With HSE06, we obtain for tetragonal LaPtIn3 (I4mm, no. 107) (biaxially strained by +1% in the (001) plane) a theoretical electronic band gap of 0.00 eV.
With HSE06, we obtain for monoclinic Ta5V (P2/m, no. 10) a theoretical electronic band gap of 0.00 eV.
With HSE06, we obtain for Zn2SiO4-III (Pnma) (-0.5% biaxial strain in the (010) plane) a theoretical electronic band gap of 4.71 eV. When unstrained Zn2SiO4 (willemite, R-3) is measured, the band gap is 5.4 eV.
With HSE06, we obtain for orthorhombic Ag2HgSnS2Te2 (Fmm2, no. 42) a theoretical electronic band gap of 0.32 eV.
Calculations on cubic NaCdP (F-43m, no. 216) (keeping the NaCdAs lattice) with r2SCAN+D3(BJ) yield a theoretical electronic band gap of 0.31 eV.
Calculations on rhombohedral ordered Ga0.25Al0.75As0.25Sb0.75 (R3m, no. 160) with HSE06 yield a theoretical electronic band gap of 0.88 eV.
With HSE06, we obtain for tetragonal IrCu8 (I4/mmm, no. 139) (under uniaxial strain of -1.5% in the [110] direction) a theoretical electronic band gap of 0.00 eV.
Calculations on orthorhombic Ag2FeSnS4 (Fmm2, no. 42) with r2SCAN yield a theoretical electronic band gap of 0.63 eV.
Calculations on orthorhombic AlSe (aluminum monoselenide) (Pnnm, no. 58) with GW (G₀W₀@r2SCAN) yield a theoretical electronic band gap of 2.63 eV.
Calculations on tetragonal YNiHgGe2 (I-4m2, no. 119) with HSE06 yield a theoretical electronic band gap of 0.00 eV.
With DD-PBE0, we obtain for monoclinic Si2Se3O (C2, no. 5) a theoretical electronic band gap of 3.79 eV.
Calculations on rhombohedral ThNF (thorium nitride fluoride) (R-3m, no. 166) with PBEsol yield a theoretical electronic band gap of 2.19 eV. When ThNF (R-3m) is measured, the band gap is 3.0 eV (approximate experimental value).
Calculations on tetragonal Ca2MgF6 (I4/mmm, no. 139) with rSCAN yield a theoretical electronic band gap of 7.30 eV.
Calculations on tetragonal Ti8Mo2NiPt (I4/mmm, no. 139) with HSE06 yield a theoretical electronic band gap of 0.00 eV.
Calculations on rhombohedral CaPbF6 (calcium hexafluoroplumbate) (R-3, no. 148) with mBJ yield a theoretical electronic band gap of 6.07 eV.
Calculations on Rb2Sr2AsSb (P4mm) (on the lattice of Rb2Ca2AsSb) with HSE06 yield a theoretical electronic band gap of 1.90 eV.
Calculations on tetragonal CuGa3Sb2Se2 (P-4m2, no. 115) (keeping the CuGa3As2Se2 lattice) with PBEsol yield a theoretical electronic band gap of 0.00 eV.
Calculations on hexagonal ScZrZn6 (P-6m2, no. 187) (keeping the YZrZn6 lattice) with OFR2 yield a theoretical electronic band gap of 0.00 eV.
Calculations on stannite-type Cu2CdSiTe4 (biaxially strained by +3% in the (110) plane) with HISS+SOC yield a theoretical electronic band gap of 1.13 eV.
With DD-RSH-CAM, we obtain for rhombohedral GaSF (R3m, no. 160) (under 2 GPa) a theoretical electronic band gap of 5.81 eV.
With SCAN+rVV10, we obtain for tetragonal LaTi2GaC (P4/mmm, no. 123) a theoretical electronic band gap of 0.00 eV.
Calculations on W6IrNi (Pm-3) with HSE06 yield a theoretical electronic band gap of 0.00 eV.
Calculations on tetragonal VIr2Rh (P4/mmm, no. 123) (+2% biaxial strain parallel to (110), zero out-of-plane strain) with HSE06 yield a theoretical electronic band gap of 0.00 eV.
With evGW@r2SCAN, we obtain for monoclinic ordered MgGe2TeS0.5Se1.5 (Cm, no. 8) a theoretical electronic band gap of 0.54 eV.